First-principles data

According to PET-OMat-S (machine-learned potential), Co3IrSi8 [C2/m] has a volume of 14 Å³/atom. According to PBEsol, Ga2AlP3 [Cm] has an energy relative to the Imm2 order of -0.231 meV/atom. According to LDA, silicon carbide [P-6m2] (remark: doubtful: it includes the strain energy of another functional's geometry) has an energy relative to the P63mc (form 1) structure of 1283 meV/atom. According to PBE, tetragonal rutile stannic oxide (uniaxial [001] strain of -3%) has a volume of 12 Å³/atom. In the lab, unstrained SnO2 (P42/mnm) shows a volume of 11.91 Å³/atom (diffraction). At the LDA level, CoPtCu2 [Pmmm] shows a net moment of 0.5 μB/atom. At the MACE-MPA-0+D3(BJ) (machine-learned potential) level, Zr3Ge3N8 [Imm2] (remark: without LO-TO splitting) shows a top optical phonon of 684 cm-1. At the LAK level, a two-dimensional crystal of ordered Mo0.25W0.75Se2 (isotropic in-plane strain of +3%) shows an ionization energy of 5.4 eV. According to PBE+D3, zinc telluride [P6_222] has a volume of 26 Å³/atom. As measured, ZnTe (F-43m) has a volume of 28.22 Å³/atom (diffraction).